Simulation summary

* NiRu [P4/mmm], [100] axis strained uniaxially by +3%: DFT-PBEsol volume 12.0 Å³ per atom
* fluorite-type barium bromide: DFT-PBE Poisson's ratio (Hill average) 0.334, longitudinal speed of sound in a polycrystal 2.949 km/s, transverse speed of sound in a polycrystal 1.474 km/s, elastic Debye temperature 145.0 K
* CdCoAs2O7 [C2/c]: DFT-r2SCAN computed gap between filled and empty bands at the mesh's k-points, which can be wider than the band gap (0 if under 0.1 eV) 1.51 eV
* cubic zirconium dioxide: DFT-r2SCAN shear modulus (Hill average) 114.0 GPa, Young's modulus (Hill average) 297.9 GPa, elastic constant C11 555.4 GPa, elastic constant C12 108.0 GPa, elastic constant C44 69.96 GPa [lab value: Young's modulus 210 GPa (cubic), C11 410 GPa (cubic, single crystal, Y2O3-stabilised, 4-20 wt% Y2O3), C12 110 GPa (cubic, single crystal), C44 60 GPa (cubic, single crystal, Y2O3-stabilised, 4-20 wt% Y2O3); ZrO2 (monoclinic, P21/c): shear modulus 97 GPa (polycrystal, extrapolated to zero porosity)]
* AsInNi₆ [P4/mmm], (100) biaxial strain, ε = -1.2%: DFT-PBEsol (remark: doubtful) density of states within about 0.2 eV of the Fermi level 0.582 states/eV per atom
* α-germanium monotelluride [R3m]: DFT-r2SCAN (remark: without LO-TO splitting) highest zone-center phonon frequency 156 cm⁻¹ [lab value: highest zone-centre phonon 123 cm⁻¹ (rhombohedral, A1 mode, Raman)]
* BaCu₂SnSe₄ (copper barium tin selenide) [Ama2], (001) biaxial strain, ε = -1%: MACE-MPA-0 (machine-learned potential) energy relative to the unstrained cell 1.130 meV/atom, mean in-plane stress, positive in tension -0.670 GPa
* GaIn₃Sb₄ [Cm]: DFT-PBE (remark: doubtful) shear modulus (Hill average) 19.79 GPa, Young's modulus (Hill average) 50.59 GPa, Poisson's ratio (Hill average) 0.278, Vickers hardness (empirical estimate) 2.989 GPa, longitudinal speed of sound in a polycrystal 3.462 km/s, transverse speed of sound in a polycrystal 1.920 km/s
* Ba₂FeO₆Sn [P4/mmm]: MACE-MPA-0 (machine-learned potential) elastic constant C44 70.22 GPa
* GeS2 [P42/nmc], -1.5% biaxial strain in the (001) plane: PET-MAD-S 1.6+D3(BJ) (machine-learned potential) volume 22.0 Å³ per atom [lab value: unstrained GeS2 (I-42d): volume 22.88 Å³/atom (diffraction)]
* LiNa₃S₄ [P3m1], (0001) biaxial strain, ε = -2%: PBEsol+D3(BJ) energy relative to the unstrained cell 4.374 meV/atom, mean in-plane stress, positive in tension -1.891 GPa
* In₂N₅Sc₂Y [R3̄m], (112̄0) biaxial strain, ε = +0.5%: MACE-MPA-0 (machine-learned potential) volume 12.8 Å³ per atom
* GaP (gallium(III) phosphide), (110) biaxial strain, ε = -1%: PBEsol0 computed band gap 2.69 eV [lab value: unstrained GaP (zincblende, F-43m): band gap 2.3 eV (300 K)]
* wurtzite BeSe [P63mc]: GFN1-xTB (tight binding) elastic constant C44 58.88 GPa
* InCuO [Aem2], -1.5% uniaxial strain along [100]: DFT-PBEsol computed band gap 0.00 eV
* GeS₆SiSn [Cc], (001) biaxial strain, ε = -3%: DFT-PBE (remark: doubtful) hole mass (harmonic mean over directions) 1.131 m_e
* CeCo₂KO₆ [P4/mmm]: DFT-PBEsol volume 10.5 Å³ per atom
* LiAuF₆ (lithium hexafluoroaurate) [R3̄], +1.6% (0001) biaxial strain, out-of-plane dimension fixed: DFT-PBEsol mean distance to the nearest neighbour 1.930 Å, shortest distance from F to its first shell of neighbours 1.912 Å, longest distance from F to its first shell of neighbours 2.057 Å
* Bi₂O₂Te (bismuth oxytelluride) [R3m]: HSE06@PBE computed band gap 0.60 eV
* AlN (aluminum nitride): PET-OMAD-S (machine-learned potential) bulk modulus 193 GPa [lab value: bulk modulus 211 GPa (wurtzite)]
* Sb₂S₃ (antimony sulfide) [R3̄m], (0001) biaxial strain, ε = -1.5%: r²SCAN+D3(BJ) (remark: doubtful: it includes the strain energy of another functional's geometry) energy relative to the unstrained cell 3.441 meV/atom
* BiCuH₄ [R3̄m]: DFT-PBE computed band gap 0.00 eV
* BaGePt [P2₁3]: DFT-r2SCAN density of states within about 0.4 eV of the Fermi level 0.259 states/eV per atom
* tetragonal hafnia, [100] axis strained uniaxially by +0.8%: vdW-DF2 computed smallest direct gap 4.523 eV [lab value: unstrained HfO2 (phase not stated): smallest direct gap 5.9 eV]